Simulation summary

- 2H-GaP: DFT (r2SCAN) D_calc 4.13 g/cm^3, ΔE vs. competing phases 10 meV atom⁻¹, crystal binding energy relative to isolated atoms 3.63 eV/atom [experimental value: GaP (F-43m): cohesive energy = 3.56 eV per atom (bulk 3D crystal); GaP (zinc blende, F-43m): density = 4.138 g/cm³]
- Sr2CeMnO6 in P21/c, No. 14: r2SCAN+U magnetic moment 0.00 Bohr magnetons per atom
- CaRh3B2 in P6/mmm, No. 191: DFT (r2SCAN) volume 13.0 Å^3/atom [experimental value: volume = 12.98 Å³/atom (diffraction)]
- Na2Ti2O5 in C2/m, No. 12: DFT (r2SCAN) theoretical energy gap 3.62 eV
- Tl2SnF6 in P-3m1, No. 164: r2SCAN+rVV10 magnetic moment 0.00 Bohr magnetons per atom
- BaSnS3 in Pnma, (012) surface: DFT (r2SCAN) E_surf 0.42 J m-2
- Ga2Te3 in Cc, (110) surface: r2SCAN+rVV10 (remark: may be polar) E_surf 0.54 J m-2
- B1 PbSe: r2SCAN+rVV10 formation energy from the elements -0.67 eV/atom [experimental value: formation enthalpy = -23.8 kcal/mol, or -0.516 eV/atom (NaCl type, 298 K)]
- (101) In2GeS surface in I-42d, No. 122: r2SCAN+rVV10 E_surf 0.74 J m-2
- rock-salt MgS in Fm-3m: derived from diffusion Monte Carlo on cohesion (with LDA's fixed nodes) and from the RPA on formation and cohesion (on r2SCAN's orbitals) RPA underestimation of the cohesive energy 0.11 eV/atom
- Rb3Ir2H9 in P63/mmc, No. 194: DFT (r2SCAN) volume 16.4 Å^3/atom
- MgMnTe2 in P-4m2, No. 115: r2SCAN+rVV10 bulk modulus 40 GPa